{"compound": "Eu3 S4", "space_group": "I4̄3d", "method": "r²SCAN", "V/N [A^3/atom]": 23, "expt.": "volume 20.52 Å³/atom (diffraction)"}
{"compound": "LaIr2", "space_group": "Fd-3m", "method": "LAK", "V/N [A^3/atom]": 20, "expt.": "volume 18.92 Å³/atom (diffraction)"}
{"compound": "Ba2 Hg1 S5", "space_group": "Pnma", "method": "r2SCAN-L", "V/N [A^3/atom]": 28, "expt.": "volume 27.67 Å³/atom (293 K, diffraction)"}
{"compound": "spinel-type K₂Zn(CN)₄", "method": "HSEsol", "V/N [A^3/atom]": 22, "expt.": "volume 22.41 Å³/atom (diffraction)"}
{"compound": "CdO", "space_group": "Fm-3m", "method": "PET-MAD (a learned potential that was trained on r2SCAN), at its own relaxed structure and not DFT's", "V/N [A^3/atom]": 13, "expt.": "volume 12.94 Å³/atom (diffraction)"}
{"compound": "B3 Cr5", "space_group": "I4/mcm", "method": "rev-vdW-DF2", "V/N [A^3/atom]": 9, "expt.": "volume 9.18 Å³/atom (diffraction)"}
{"compound": "L12 ScAl₃", "method": "rVV10", "V/N [A^3/atom]": 17}
{"compound": "RhGa3", "space_group": "P42/mnm", "method": "r2SCANh", "V/N [A^3/atom]": 17, "expt.": "RhGa3 (Cmc21): volume 15.56 Å³/atom (diffraction)"}
{"compound": "Cs1 Cu1 S6", "space_group": "P1̄", "method": "AM05", "remark": "it relaxed far from the starting structure", "V/N [A^3/atom]": 38, "expt.": "volume 25.24 Å³/atom (diffraction)"}
{"compound": "Ni2 O4 Si1", "space_group": "Fd3̄m", "method": "optB88-vdW", "V/N [A^3/atom]": 9, "expt.": "volume 9.30 Å³/atom (293 K, diffraction)"}
{"compound": "Se5 Sn1 Sr2", "space_group": "P2₁2₁2", "method": "AM05", "V/N [A^3/atom]": 27, "expt.": "volume 26.77 Å³/atom (293 K, diffraction)"}
{"compound": "Cu3PS4", "space_group": "Pmn21", "method": "vdW-DF-cx", "V/N [A^3/atom]": 17, "expt.": "volume 17.52 Å³/atom (diffraction)"}
{"compound": "PtHg", "space_group": "P4/mmm", "method": "optB86b-vdW", "V/N [A^3/atom]": 18, "expt.": "volume 16.88 Å³/atom (diffraction)"}
{"compound": "Rh2 Si1", "space_group": "Pnma", "method": "optB86b-vdW", "V/N [A^3/atom]": 13}
{"compound": "Pb2NbO2(SeO3)2Cl", "space_group": "P21", "method": "LAK", "V/N [A^3/atom]": 17, "expt.": "volume 16.40 Å³/atom (293 K, diffraction)"}
{"compound": "Mo2BC", "space_group": "Cmcm", "method": "r2SCAN+D3", "V/N [A^3/atom]": 10}